{"compound": "Mg2Si", "space_group": "#225", "method": "r2SCAN meta-GGA", "crystal cohesive energy [eV atom⁻¹]": 2.90}
{"compound": "CsCl-type CsAu", "space_group": "#221", "system": "r²SCAN-relaxed geometry", "method": "G₀W₀@r2SCAN", "theoretical smallest valence-to-conduction band separation at the same k-point [eV]": 3.09}
{"compound": "diamond cubic Si", "system": "r²SCAN-relaxed geometry", "method": "DD-r2SCANH", "theoretical smallest valence-to-conduction band separation at the same k-point [eV]": 3.17, "measured": "smallest direct gap = 3.48 eV"}
{"compound": "Sr2YTaO6", "space_group": "P21/c", "method": "DFT (PBE)", "low-frequency dielectric constant": 31.2, "measured": "Sr(Y0.5Ta0.5)O3 (alloy, perovskite): static permittivity = 28 (ceramic, microwave frequency)"}
{"compound": "ZnCr2Se4", "space_group": "Fd-3m", "method": "AM05", "unit-cell parameter a [Å]": 10.432, "measured": "a = 10.443 Å (cubic)"}
{"compound": "3R-AgInO2", "method": "MS2", "formation energy per atom [eV atom⁻¹]": -1.01}
{"compound": "tetragonal WSi2", "space_group": "#139", "method": "AM05", "volume [Å³ per atom]": 13.3, "measured": "volume = 13.48 Å³/atom (diffraction)"}
{"compound": "sulvanite Cu3NbS4", "method": "B3LYP", "theoretical bandgap energy [eV]": 3.05}